Simulation summary

SnGe$_{4}$Si [Imm2], at 1.5 GPa by HSE12s => computed minimum direct band gap 0.665 eV
KHI$_{2}$ [I4/mcm] by DFT-HSE06 => computed minimum direct band gap 4.768 eV
t-LaNbO$_{4}$ by evGW0@PBEsol => computed minimum direct band gap 6.572 eV; vs experimental value: LaNbO4 (C2/c): optical gap 4.35 eV (from a fit that allows for excitons, at an unstated temperature, by diffuse reflectance, on a powder)
Cd2Mg5O7 [R3m] by DFT-PBEsol => computed minimum direct band gap 0.354 eV
Na$_{2}$ZnO$_{2}$ [Ibam] by DD-RSH-CAM => computed minimum direct band gap 5.106 eV
TaNO [C2/m], -2.4% biaxial strain in the (001) plane by DD-r2SCANH => computed minimum direct band gap 3.910 eV; vs experimental value: unstrained TaNO (C2/m): smallest direct gap 2.59 eV (powder, optical)
Cu2ZnGeS3Te [Cm], +1.5% shear strain between [001] and [010] by DFT-HSE06 => computed minimum direct band gap 1.214 eV, strain-induced change in total energy 0.535 meV per atom, τ 0.551 GPa
CaCu$_{2}$SiS$_{4}$ [I$\bar{4}$2m] by r2SCANh => computed minimum direct band gap 3.071 eV
KSc$_{2}$F$_{7}$ [Cmmm] by DFT-HSE06 => computed minimum direct band gap 8.387 eV
BiOI [C2/m] by HSE06+D3(BJ) => computed minimum direct band gap 2.032 eV; vs experimental value: BiOI (P4/nmm): smallest direct gap 1.94 eV (298 K, optical absorption)
SrLa$_{2}$S$_{2}$F$_{4}$ [I4/mmm], -1% biaxial strain in the (001) plane by evGW@r2SCAN => computed minimum direct band gap 4.265 eV
HfSSe [P3m1] by r2SCAN+D3(BJ) => computed minimum direct band gap 1.333 eV
Fr2KYI6 [Fm-3m], on the lattice of Fr2KYBr6 by LDA+SOC => computed minimum direct band gap 2.480 eV
SiP [C2/m], -1.5% uniaxial strain along [010] by LC-ωPBE => computed minimum direct band gap 6.288 eV; vs experimental value: unstrained SiP (Cmc21): band gap 1.71 eV
AgCd$_{2}$GaSe$_{4}$ [I$\bar{4}$2m], on the lattice of AgCd2InSe4 by DFT-r2SCAN => computed minimum direct band gap 0.762 eV; vs experimental value: unstrained AgCd2GaSe4 (Pmn21): band gap 1.7 eV (293 K, optical absorption edge)
Y$_{6}$MoO$_{12}$ [R$\bar{3}$], +3% uniaxial strain along [11-20] by DFT-PBEsol => computed minimum direct band gap 2.384 eV